DFT results

When ordered Na0.25Li0.75H [Pmmm, orthorhombic] (+1.5% biaxial strain in the (100) plane) is calculated with SevenNet-0+D3(BJ) (machine-learned potential), the elastic strain energy is 1.399 meV/atom and the average in-plane stress (tensile positive) is 1.683 GPa.
When hexagonal close-packed Re is calculated with PBE, the volume per atom is 14.9 Å^3/atom. Experimentally, it has a volume of 14.71 Å³/atom (diffraction).
When FeNi5 [P-3m1] (at 8 GPa) is calculated with PBE, the a-axis length is 2.464 Å, the c is 12.10 Å, the mass density is 9.114 g/cm³, the mean distance to the closest neighbouring atom is 2.459 Å, the smallest first-neighbour distance of iron is 2.464 Å and the longest center-to-vertex distance in the Fe coordination polyhedron is 2.476 Å.
When B3CNi [P2_1/c, monoclinic] is calculated with PBE, the calculated gap between occupied and unoccupied bands at the sampled k-points (may overestimate the band gap, reported as 0 below 0.1 eV) is 0.00 eV.
When AsGa is calculated with Tersoff (force field), the volume per atom is 22.6 Å^3/atom. Experiment gives it a volume of 22.59 Å³/atom (diffraction).
When ilmenite-type ZnTiO3 [R-3] (+1.2% biaxial strain in the (11-20) plane) is calculated with rigid-ion Morse (force field), the volume per atom is 10.5 Å^3/atom.
When O9Sr3Ti2Zr [Cmmm, orthorhombic] is calculated with LDA, the volume per atom is 12.3 Å^3/atom.
When hcp Co [P63/mmc] (-1.2% biaxial strain in the (0001) plane) is calculated with MEAM (force field) (remark: without LO-TO splitting), the highest-frequency Γ mode without LO–TO splitting is 269 1/cm.
We ran PBEsol on NZr [Fm-3m, cubic] (on the lattice of TiN) and found that its second-order elastic constant C44 is 136.9 GPa, its νH is 0.324, its polycrystalline longitudinal sound velocity is 10.48 km s⁻¹, its shear sound speed (polycrystalline) is 5.343 km s⁻¹ and its ΘD (elastic) is 847.5 K. Experimentally, unstrained NZr (B1, Fm-3m) has a Debye temperature of 515 K (calorimetric, computed per mole of metal atoms only, low-temperature specific heat).
We ran PET-OMAD-S (machine-learned potential) on CuZr [Cm, monoclinic] (+2% biaxial strain in the (100) plane) and found that its volume per atom is 17.0 Å^3/atom.
When Zn5S3Se2 [R3m] is calculated with LDA, the conduction-band effective mass is 0.14 m0.
We ran PBEsol on AlO3Sc [C2/m, monoclinic] (+0.8% biaxial strain in the (001) plane) and found that its total (electronic + ionic) dielectric constant is 12.2.